Computed values

We ran MS-B86bl on δ-MoC and found that its volume is 10.3 Å^3/atom.
When Mo2GaC in #160 is calculated with DFT-r2SCAN, the volume is 13.1 Å^3/atom.
We ran rev-vdW-DF2 on a neutral Ge monovacancy (site 10 of 13) in SnGe13C2 in #8 (supercell of 48 atoms) and found that its average DOS within approximately ±0.4 eV of the Fermi level is 0.173 states/eV per atom.
We ran DFT-HSE06 on S substituting for Se in a sheet of Sn2Te2Se (1 in 7) and found that its calculated E_LUMO − E_HOMO is 0.000 eV.
When RbK2I3 in #164 is calculated with DFT-r2SCAN, the harmonic mean of the directional hole effective masses is 1.148 m₀.
We ran TASK on the (110) ScNbO4 surface in #12 (thickness t = 11.1 Å) and found that its EA is 2.64 eV.
We ran DFT (LDA) on a (10-10) thin film of RuZn2Si (about 10 Å thick, orientation given in the ordered crystal's axes, with iron in place of the outermost ruthenium) and found that its average DOS within approximately ±0.2 eV of the Fermi level is 0.512 states/eV per atom, its spin polarization near the Fermi level is -29.35 % and its highest spin magnetic moment among all atomic sites is 1.549 μ_B.
When Co3PdNi in #63 is calculated with r²SCAN+rVV10 (remark: doubtful: it includes the strain energy of another functional's geometry), the ΔHf is 0.04 eV per atom.
When Pt6CuAgZn in #42 is calculated with DFT (LDA), the average DOS within approximately ±0.4 eV of the Fermi level is 0.898 states/eV per atom.
When a neutral Sr vacancy (site 1 of 2) in Sr8AuP5 in I-4 (28-atom cell, from the pure elements) is calculated with DFT-r2SCAN, the energy of formation is 4.21 eV.
When Rh8Al in I4/mmm is calculated with DFT-r2SCAN, the average DOS within approximately ±0.4 eV of the Fermi level is 1.336 states/eV per atom.
We ran r²SCAN+rVV10 on Nb5CrMn4 in #123 and found that its average DOS within approximately ±0.2 eV of the Fermi level is 0.418 states/eV per atom, its spin polarization near the Fermi level is -31.52 % and its highest spin magnetic moment among all atomic sites is 1.025 μ_B.
When Cs4Ga2H8ClF in #139 is calculated with PBEsol+D3, the volume is 21.9 Å^3/atom.
We ran DFT-r2SCAN on the (0001) surface of La2Pd6P in R-3m (17.0 Å film) and found that its average DOS within approximately ±0.2 eV of the Fermi level is 0.449 states/eV per atom.
When β-TeO3 is calculated with DFT-r2SCAN, the lattice constant a is 4.937 angstrom and the c-axis length is 13.06 angstrom. In the lab, it shows a = 4.9, c = 13.02 Å (powder X-ray diffraction).
When CsSnTe2S in #2 is calculated with sX-LDA, the calculated maximum bandgap in the neighbourhood of the Fermi energy is 1.100 eV and the calculated E_LUMO − E_HOMO is 1.100 eV.
When the (110) Hf2ZnSi surface in #11 (thickness t = 8.9 Å) is calculated with DFT-HSE06, the electron work function is 4.01 eV.
We ran DFT-r2SCAN on the (100) surface of Mg2CdZnSe4 in I-42m (5.9 Å film) and found that its VBM depth below vacuum is 6.20 eV.
We ran BEEF-vdW on the (10-10) surface of In2S in P31m (11.4 Å film) and found that its EA is 4.20 eV.
We ran rVV10 on an isolated sheet of Li2HOCl in #99 (1L) (remark: doubtful) and found that its EA is 4.88 eV.
We ran DFT-PBEsol on TlHBr2 in I4/mcm and found that its elastic stiffness c13 is 13.64 GPa, its elastic stiffness c33 is 18.36 GPa, its elastic stiffness c44 is 6.65 GPa, its Poisson's ratio (Voigt–Reuss–Hill average) is 0.326, its longitudinal sound speed in the polycrystalline material is 2.204 km s⁻¹ and its shear sound speed (polycrystalline) is 1.121 km s⁻¹.
When CaPbTeS in #123 is calculated with DFT (LDA) (remark: doubtful: it includes the strain energy of another functional's geometry), the enthalpy of mixing ΔH_mix from the P4/mmm end members CaPbTe2 and CaPbS2 is 109.0 meV per atom.
When an isolated sheet of Li2HfBr6 in #162 (1L) is calculated with HSE06+D3, the calculated Eg^dir is 4.665 eV.
When HfU3N4 in Pm-3m is calculated with DFT-PBEsol, the enthalpy of mixing ΔH_mix from the Fm-3m end members UN and HfN is -8.855 meV per atom, the Poisson's ratio (Voigt–Reuss–Hill average) is 0.310, the longitudinal sound speed in the polycrystalline material is 5.199 km s⁻¹, the shear sound speed (polycrystalline) is 2.729 km s⁻¹ and the θD from elastic constants is 383.9 K.
When SrLa2SnO6 in #148 is calculated with DFT-r2SCAN, the calculated maximum bandgap in the neighbourhood of the Fermi energy is 4.411 eV and the calculated E_LUMO − E_HOMO is 4.411 eV.
We ran PET-OMat-S (machine-learned potential) on CaZr4Zn5 in #123 and found that its volume is 19.6 Å^3/atom.
When the (101) Rh2CoAl3 surface in #123 (thickness t = 11.1 Å) is calculated with DFT-PBEsol, the electron work function is 4.01 eV.
When the (110) Cs2RbFeF6 surface in #225 (thickness t = 13.0 Å) is calculated with DFT-HSE06, the net magnetization is 0.50 Bohr magnetons per atom.
When the (110) Ca2Ti2SnO8 surface in #12 (thickness t = 5.3 Å) is calculated with DFT-PBEsol, the surface energy is 0.85 J m-2.
We ran DFT-r2SCAN on HfGeO4 in I41/amd and found that its lattice constant a is 6.671 angstrom and its c-axis length is 6.258 angstrom.
We ran vdW-DF3-opt1 on Y3CuAg2 in #123 and found that its volume is 22.0 Å^3/atom.
We ran r²SCAN+rVV10 on Ag3Zn3Al2 in #12 and found that its average DOS within approximately ±0.4 eV of the Fermi level is 0.231 states/eV per atom.